Calculated properties

Cs2MgI2Cl2 (#139) / LDA / volume: 33.6 Å³ per atom
Cd2SiGePSbAs2 (#1) / r²SCAN / volume: 25.3 Å³ per atom
Sr3CaAu (Pm-3m) / PBEsol / lowest optical phonon at the zone centre (negative if imaginary): 48.58 cm⁻¹ / electron-phonon coupling constant λ: 0.126 / electrons' mean free path at 300 K: 18.19 nm
CuNiSn4 (#166) / PBEsol (remark: without LO-TO splitting) / highest zone-center phonon: 161 cm⁻¹
Nb5Pd (#65), under biaxial strain of +2% in the (010) plane, other dimensions fixed / r²SCAN (remark: without LO-TO splitting) / highest zone-center phonon: 217 cm⁻¹
Na2BaSrSb2 (#115), at the lattice parameters of Na2BaSrAs2 / N12 / calculated smallest direct gap: 1.251 eV
CaMn2Bi2 (#164) / PBEsol (remark: not the ground state) / density of states within about 0.2 eV of the Fermi level: 1.186 states/eV per atom / spin polarisation near the Fermi level: -51.04 % / largest spin moment on one atom: 4.010 μB; vs expt.: ordered moment 3.85 μB (trigonal CaAl2Si2-type, for Mn, neutron diffraction)
TaV3In2C2 (#156) / PET-MAD-S 1.6 (machine-learned potential) / volume: 13.9 Å³ per atom